Calculated properties

According to PBEsol, tetragonal RuCuAl4 (space group P4/mmm) (biaxially strained by +1.5% in the (110) plane) has an atomic volume of 16.6 Å^3/atom. According to PBEsol, BaHfGe2Cl (space group Cc) (-1.2% uniaxial strain along [100]) has an atomic volume of 25.6 Å^3/atom. At the PET-OMat-S (machine-learned potential) level, Mg3ZnO4 (space group Pm-3m) shows an atomic volume of 9.8 Å^3/atom. At the PBEsol level, 2H-CuAlO2 (space group P6_3/mmc) shows an atomic volume of 9.9 Å^3/atom. In experiments on CuAlO2 (P63/mmc), the volume is 9.99 Å³/atom (diffraction). According to MACE-MPA-0 (machine-learned potential), hexagonal Li2InAs (space group P6_3/mmc) (external pressure of 2 GPa) has an atomic volume of 20.9 Å^3/atom. According to PBE, monoclinic Cd4HgZnS6 (space group Cm) (external pressure of 2 GPa) has an atomic volume of 24.3 Å^3/atom. According to EAM (force field), Ti4CoAl7 (space group Imm2) (-1.5% biaxial strain in the (001) plane) has an atomic volume of 16.4 Å^3/atom. According to PBE, AlGa3As2Sb2 (space group P1) (P1 order with 42% unlike pairs) has an atomic volume of 26.8 Å^3/atom. At the PBE level, trigonal Ga2AsSb (space group P3m1) shows an atomic volume of 26.9 Å^3/atom. At the PBE level, θ-Al2O3 (space group C2/m) shows an atomic volume of 9.6 Å^3/atom. Measurements on it find a volume of 9.37 Å³/atom (diffraction). At the SevenNet-0 (machine-learned potential) level, cubic PbCaHfSnO6 (space group F-43m) shows an atomic volume of 13.9 Å^3/atom. According to LDA, trigonal Cu2SSe (space group P3m1) (biaxially strained by +2% in the (0001) plane) has an atomic volume of 18.1 Å^3/atom.